DFT results

According to PET-OMat-S (machine-learned potential), Sn4S2SeTe [C2/m] (+0.5% biaxial strain in the (100) plane) has a strain-induced change in total energy of 0.221 meV/atom and a mean in-plane stress (negative in compression) of 0.254 GPa.

At the PET-MAD-S 1.6 (machine-learned potential) level, platinum monogermanide [F-43m] (on the lattice of SnGe) shows an incompressibility of 21 GPa.

According to rev-vdW-DF2, Ge2SbGaTe5 [P3m1] has a lattice parameter along the a axis of 4.200 Å, a length of lattice vector c of 16.73 Å, a theoretical density of 6.336 g/cm^3 and an avg. NN distance r_NN of 2.929 Å.

According to HSE06@PBE, HgCd4Te5 [Imm2] has a calculated smallest direct gap of 1.006 eV. As measured, HgCd4Te5 (alloy, F-43m) has a band gap of 1.05 eV (300 K, optical transmission).